Calculated properties

Crystal, Space group, System, Method, Calculated E_g [eV], experiment
TiCr₃Al₂C₂, P3m1, uniaxial [112̄0] strain of +2.4%, GGA-PBEsol, 0.00, -
rutile GeO2, P42/mnm, -, PBE+D3, 1.03, "optical gap 5.35 eV (rutile, direct-allowed transition)"
strontium magnesium niobate, P3̄m1, in the Ba₃MgNb₂O₉ lattice, LDA (VWN), 2.66, -
SrGeO3, R32, -, GGA-PBEsol, 1.30, "SrGeO3 (cubic perovskite, Pm-3m): band gap 2.7 eV"
D022 niobium trialuminide, -, -, AM05, 0.00, "NbAl3 (tI8 (Al3Ti type), I4/mmm): band gap 0 eV (a metal, no gap)"
orthorhombic tridymite (silica), C222₁, uniaxial [010] strain of +4.5%, revPBE, 5.52, "unstrained SiO2 (amorphous, fused silica): band gap 9.0 eV (298 K)"
CSn₂N₄, Pm, -, r²SCAN, 0.27, -
magnetite (Fe3O4), Fd-3m, -1% uniaxial strain along [001], LDA, 0.00, -
ordered Ge₀.₅₆₂₅Si₀.₄₃₇₅, Cm, -, LAK, 1.06, -
cubic Ba2BiTaO6, Fm-3m, +1% uniaxial strain along [111], r²SCAN, 2.96, "Ba2BiTaO6 (R-3): band gap 3.2 eV (film, 40 nm, optical absorption)"
HfZrIrP, Pm, -, GGA-PBE, 0.00, -
AuBiSe₂, P3m1, -, rev-vdW-DF2, 0.00, -